First-principles data

Within DFT-PBEsol, the (11-20) surface of Ge2TeSe in R3m (8.1 Å film) is found to have a surface energy σ of 0.32 J m⁻².
Within DFT-PBEsol, ZrHfO₄ in P4̄m2 (with +1% equibiaxial strain applied parallel to (001)) is found to have an a-axis lattice constant of 3.605 Å and a lattice parameter c of 5.134 Å.
A two-dimensional (2D) nanosheet of BiSbSeTe₂ in R3m (1-layer) was studied in PBE+D3 (remark: doubtful), where its CBM depth below vacuum equals 4.40 eV.
Neutral antisite Ti on the In sublattice in Ti₂InC MAX phase (32-atom supercell, elemental reference states) was studied in PET-MAD-S 1.6 (machine-learned potential), where its ΔEf equals 1.09 eV.
HfZrSn₂S₈ in Pm was studied in DFT (LDA), where its calculated Eg^dir equals 1.038 eV.
Within SevenNet-0 (machine-learned potential), the (1 1 0) surface plane of RuCoSi₂ in P4/mmm (t_film = 8.1 Å) is found to have a surface energy σ of 0.77 J m⁻².
The (010) surface of NbVAs4 in Cm (8.4 Å film) was studied in PET-OMat-S (machine-learned potential), where its surface energy σ equals 1.37 J m⁻².
The (112̄0) surface plane of WC-type WN (t_film = 11.4 Å) was studied in DFT-PBEsol, where its workfunction equals 4.53 eV. When WN (phase not stated) is measured, the work function is 5 eV (capacitor top electrode material).
The (1 1 0) surface plane of BeZnO₂ in I4̄2d (t_film = 6.1 Å) was studied in DFT-PBE, where its ionization potential equals 6.24 eV.
Within HSE06@PBE, a two-dimensional (2D) nanosheet of 3R-WS₂ (layer count 3) is found to have a calculated band gap of 1.76 eV. In the lab, WS2 (R3m) shows a band gap of 2.38 eV (nanostructure, 1 layer, 295 K, scanning tunnelling spectroscopy).
Within PBE+D3(BJ), Ga2SeS in P63mc is found to have an E_form of -0.64 eV/atom.
Mg₃PSb in Cmme was studied in PBE+D3(BJ), where its cell volume per atom equals 23.7 Å³ per atom.